DFT-r2SCAN run on fluorite-type AuGa₂, +3% [001] uniaxial strain, lateral dimensions fixed finished: ab-plane ρ × λ = 10.71 10⁻¹⁶ Ω m², ρλ along the c-axis = 9.788 10⁻¹⁶ Ω m², strain energy Es = 5.679 meV/atom, uniaxial stress (+ tensile, − compressive) = 3.115 GPa
DFT-PBEsol run on gallium arsenide (GaAs) finished: CBM effective mass = 0.03 m0 [measured: electron mass = 0.067 m_e (zinc blende, 0 K)]
PET-OMAD-S+D3(BJ) (machine-learned potential) run on Al₂GaN₃ [P3m1], (0001)-plane biaxial strain: -3% finished: atomic volume = 10 Å3/atom
DFT (LDA) run on B₈Mg₃Sc [P6/mmm] (remark: doubtful: it includes the strain energy of another functional's geometry) finished: E_mix (ref. MgB₂ and ScB₂, both P6/mmm) = -12.99 meV/atom
DFT-r2SCAN run on C₃NbTaTi [I4mm] finished: average DOS within approximately ±0.2 eV of the Fermi level = 0.315 states/eV per atom
DFT-PBEsol run on B2NP [P3m1], at 1.5 GPa (remark: without LO-TO splitting) finished: ω_max(Γ) = 968 cm-1
revTPSS run on anatase titanium dioxide finished: atomic volume = 12 Å3/atom [measured: volume = 11.36 Å³/atom (diffraction)]
DFT-PBE run on HAlO2 [Pmn21], +3% biaxial strain in the (001) plane finished: CBM effective mass = 0.37 m0
DFT-HSE06 run on Al₂PSb [P4̄m2], -0.75% uniaxial strain parallel to [001] finished: calculated Eg (direct) = 1.221 eV
PET-OMat-S+D3(BJ) (machine-learned potential) run on GaN₃ScY [P3m1] finished: lowest zone-centre optic mode frequency (negative when imaginary) = 91.51 cm-1
optB88-vdW run on rorisite (CaClF), (001)-plane biaxial strain: +1.5% (remark: doubtful) finished: mh* (harmonic average over directions) = 1.647 m0
MACE-MPA-0 (machine-learned potential) run on AgAu₂Sn [P6̄m2] (remark: without LO-TO splitting) finished: ω_max(Γ) = 146 cm-1
DFT-PBE run on ZrSiO [P4/nmm] finished: atomic volume = 13 Å3/atom
DFT-r2SCAN run on gamma-titanium aluminide, (001)-plane biaxial strain: -1.5% (remark: without LO-TO splitting) finished: ω_max(Γ) = 313 cm-1
DFT-PBE run on In [I4/mmm] finished: ab-plane ρ × λ = 7.389 10⁻¹⁶ Ω m², ρλ along the c-axis = 7.888 10⁻¹⁶ Ω m²
PBE+D3(BJ) run on CdO [Fm-3m], -1.5% biaxial strain in the (111) plane finished: strain energy Es = 3.605 meV/atom, mean in-plane stress σ∥ (positive = tensile) = -2.944 GPa
DFT-PBEsol run on cooperite (platinum(II) sulfide), -1.5% uniaxial strain parallel to [001] finished: speed of sound (shear waves, polycrystal) = 1.766 km s⁻¹, Debye temperature from elastic wave velocities = 226.1 K
DFT-r2SCAN run on lanthanum aluminum germanide (LaAlGe) [I4₁md], (001)-plane biaxial strain: +2.4% finished: average DOS within approximately ±0.2 eV of the Fermi level = 0.253 states/eV per atom, ωp (basal plane) = 2.059 eV, ab-plane ρ × λ = 56.14 10⁻¹⁶ Ω m², strain energy Es = 10.38 meV/atom, mean in-plane stress σ∥ (positive = tensile) = 2.703 GPa
DFT-PBEsol run on PtCu3 [Pmmm] finished: E_form = -0.1 eV/atom [measured: PtCu3 (Pm-3m): formation enthalpy = -43.19 kJ/mol, or -0.1119 eV/atom (powder, direct synthesis calorimetry)]
PET-OMat-S (machine-learned potential) run on AlNb₃Ru₂ [P4/mmm] finished: lowest zone-centre optic mode frequency (negative when imaginary) = 83.83 cm-1
DFT-PBEsol run on CNb₂Sn MAX phase finished: room-temperature resistivity = 15 μΩ·cm [measured: resistivity = 57.7 μΩ cm (211 MAX phase, 300 K)]
DFT-PBEsol run on hexagonal close-packed magnesium, (101̄0)-plane biaxial strain: +3% finished: atomic volume = 23 Å3/atom [measured: unstrained Mg (P63/mmc): volume = 23.79 Å³/atom (diffraction)]
DFT-r2SCAN run on Si₂Sn [I4̄m2], with the lattice vectors of GeSi₂ (remark: doubtful: the gap is so narrow that the bands may be crossed or inverted) finished: calculated Eg (direct) = 0.222 eV
DFT-PBEsol run on rocksalt strontium sulfide [Fm3̄m], +3.6% [111] uniaxial strain, lateral dimensions fixed finished: calculated band gap Eg = 2.3 eV [measured: unstrained SrS (face-centred cubic, Fm-3m): band gap = 4.3 eV]
DFT-PBE run on N₄NbTi₃ [P4/mmm] finished: average DOS within approximately ±0.2 eV of the Fermi level = 0.423 states/eV per atom
RPBE+D3(BJ) run on aluminum nitride (AlN), (0001)-plane biaxial strain: +1% finished: CBM effective mass = 0.43 m0
PW91 run on MgPb3S4 [Pm-3m] (remark: doubtful: it includes the strain energy of another functional's geometry) finished: E_mix (ref. PbS and MgS, both Fm3̄m) = 114.9 meV/atom
PBE0@PBE run on K2PdCl4 [P4/mmm] finished: calculated band gap Eg = 3.8 eV [measured: optical gap = 1.83 eV (single crystal, 8 K, optical absorption)]
DFT-PBEsol run on NiPdSc₂ [Fm3̄m] finished: ρ = 6.443 g/cm^3, average nearest-neighbor distance = 2.774 Å, lattice constant a = 6.406 Å, mean bond length at the Ni site for 8-fold coordination = 2.774 Å, mean bond length at the Pd site for 8-fold coordination = 2.774 Å
DFT (LDA) run on Al₂GaInN₄ [P4̄2m] finished: CBM effective mass = 0.22 m0
HSE06@PBE run on CNNaO [R3m], at a pressure of 2 GPa finished: calculated Eg (direct) = 6.217 eV
DFT-PBEsol run on Cu3OI [Pm-3m] finished: incompressibility = 105 GPa